Computed values

C15 ZrZn2 (space group Fd-3m) | GGA-PBE | volume per atom: 17 Å^3/atom [measured: volume 16.86 Å³/atom (diffraction)]
L10 PtPd | GGA-PBEsol | volume per atom: 15 Å^3/atom